r²SCAN+rVV10 run on β-Rb₂C₂O₄ finished: volume = 16 Å³ per atom [observed: volume = 16.09 Å³/atom (diffraction)]